Calculated properties

- Al2Hg2SeTe3 (No. 5): PBEsol+D3 (remark: doubtful: it includes the strain energy of another functional's geometry) formation energy per atom -0.17 eV/atom
- HgF (No. 139): optPBE-vdW (remark: without LO-TO splitting) highest Γ-point phonon frequency 322 cm-1
- CdCu2GeTe4 (No. 82): MACE-MPA-0+D3(BJ) (machine-learned potential) C44 20.12 GPa, VRH Poisson's ratio 0.369, polycrystalline longitudinal elastic wave velocity vl 3.329 km s⁻¹, S-wave velocity of the polycrystalline material 1.519 km s⁻¹, θD from elastic constants 166.9 K
- Mn2EuLaO6 (No. 123): PBEsol formation energy per atom -2.62 eV/atom
- BiIn4S3 (No. 139), under an applied pressure of 1.5 GPa: r2SCAN+D3(BJ)-ATM+SOC DOS near EF (about ±0.2 eV) 0.349 states/eV per atom
- Rb2AgRhF6 (Fm-3m): r2SCAN electron band mass 1.02 m_0
- Al5CoPt4 (No. 123): r2SCAN DOS near EF (about ±0.2 eV) 0.311 states/eV per atom, spin polarization near the Fermi level 5.34 %, maximum site-projected spin moment 1.050 Bohr magnetons
- Hf3GeO (Cmcm): r2SCAN optical reflectivity at a wavelength of 589 nm 49.62 %, n at 589 nm 3.151, n at 193 nm 1.866
- Ni2TaAl (No. 123): HSE06 θD from elastic constants 383.5 K [measured: Ni2TaAl (Fm-3m): Debye temperature 299 K (calorimetric, low-temperature specific heat)]
- Ga2AuBa (No. 63): HSE06 (remark: without LO-TO splitting) highest Γ-point phonon frequency 172 cm-1
- GaAl5Pd3Ru3 (No. 35): r2SCAN a-axis length 4.298 angstrom, unit-cell parameter b 12.90 angstrom, lattice parameter c 5.932 angstrom, density ρ 8.352 g/cm3, average nearest-neighbor distance 2.577 angstrom
- Ni5PdTe6Se2 (No. 160), under an applied pressure of 0.5 GPa: r2SCAN DOS near EF (about ±0.4 eV) 0.582 states/eV per atom
- MgGeS3 (No. 62): MACE-MPA-0 (machine-learned potential) average volume per atom 18.7 A^3/atom
- Co2V (No. 71): PBEsol+DMFT largest paramagnetic-state d-shell local moment at long times 0.350 Bohr magnetons, largest instantaneous d-shell moment m_inst 1.858 Bohr magnetons, mass enhancement factor 1.568
- MoLi2NaF6 (No. 148): PBEsol+SOC total magnetic moment per atom 0.30 μB per atom
- SnFeAgSe4 (No. 74): PBEsol+DMFT largest paramagnetic-state d-shell local moment at long times 0.968 Bohr magnetons, largest instantaneous d-shell moment m_inst 1.778 Bohr magnetons, mass enhancement factor 1.924
- SnPt2SSe5 (P3m1), -3.6% biaxial strain in the (0001) plane, other dimensions held: HSE06+D3 (remark: doubtful) theoretical bandgap energy 0.78 eV
- RuBaO3 (No. 186), under biaxial strain of -3% in the (10-10) plane: PBEsol DOS near EF (about ±0.2 eV) 0.735 states/eV per atom, energy difference ΔE with respect to the unstrained lattice 17.03 meV per atom, average in-plane stress (tensile positive) -5.919 GPa
- orthorhombic BaSi2, under biaxial strain of +1.2% in the (100) plane: PBEsol hole eff. mass (directional harmonic avg.) 0.465 m_0, energy difference ΔE with respect to the unstrained lattice 1.676 meV per atom, average in-plane stress (tensile positive) 0.803 GPa
- ordered Hg0.2Cd0.8S (No. 82): LDA (remark: doubtful: it includes the strain energy of another functional's geometry) formation energy per atom -0.59 eV/atom
- Al2Cu3RhHf2 (No. 156): PBEsol average volume per atom 15.2 A^3/atom
- PtW8 (No. 139), under an applied pressure of 8 GPa: r2SCAN a-axis length 9.365 angstrom, lattice parameter c 3.201 angstrom, density ρ 19.71 g/cm3, average nearest-neighbor distance 2.697 angstrom, distance from tungsten to the closest atom in its first coordination shell 2.661 angstrom, d_max from W to its first coordination shell 3.201 angstrom
- In3Co4Y2 (No. 164): PET-OMat-S (machine-learned potential) lowest optical phonon frequency at Γ (imaginary shown as negative) 45.10 cm-1
- Sb4S3 (R-3m), +2% biaxial strain in the (0001) plane, other dimensions held: rev-vdW-DF2 energy difference ΔE with respect to the unstrained lattice 7.697 meV per atom, average in-plane stress (tensile positive) 2.309 GPa